Simulation summary

* monoclinic magnesium arsenide (C2/m): DFT-LDA volume 20.3 Å³/atom; vs measured: Mg3As2 (Pn-3m): volume = 22.70 Å³/atom (diffraction)
* dolomite (MgCaC$_2$O$_6$): GGA-PBE volume 11.0 Å³/atom; vs measured: volume = 10.69 Å³/atom (diffraction)
* rhombohedral NaNCO (R3m), +0.75% (0001) biaxial strain: GGA-PBEsol volume 14.4 Å³/atom; vs measured: unstrained NaNCO (R3m): volume = 13.93 Å³/atom (diffraction)
* tetragonal copper indium telluride (I$\bar{4}$2d): DFT-LDA volume 28.4 Å³/atom; vs measured: volume = 29.33 Å³/atom (diffraction)
* antifluorite Li2Se (Fm-3m): GGA-PBEsol volume 17.4 Å³/atom; vs measured: volume = 18.05 Å³/atom (diffraction)
* tetragonal platinum(II) sulfide, uniaxially strained by -0.75% along [001]: PET-OMat-S (machine-learned potential) volume 19.0 Å³/atom; vs measured: unstrained PtS (P42/mmc): volume = 18.36 Å³/atom (diffraction)
* hexagonal tungsten carbide: GGA-PBE volume 10.6 Å³/atom; vs measured: volume = 10.38 Å³/atom (diffraction)
* InBN2 (P-4m2), +0.5% biaxial strain in the (001) plane: PET-OMAD-S (machine-learned potential) volume 10.0 Å³/atom
* Au (Im-3m): GGA-PBE volume 18.2 Å³/atom; vs measured: Au (Fm-3m): volume = 16.88 Å³/atom (293 K, diffraction)
* 2H-silicon carbide (P6$_3$mc), external pressure of 10 GPa: optB88-vdW volume 10.1 Å³/atom; vs measured: SiC (P63mc) at ambient pressure: volume = 10.34 Å³/atom (diffraction)
* rock-salt potassium iodide: r2SCAN+D3(BJ) volume 43.2 Å³/atom; vs measured: volume = 43.78 Å³/atom (diffraction)
* bcc barium: GGA-PBEsol volume 58.2 Å³/atom; vs measured: volume = 63.44 Å³/atom (300 K, diffraction)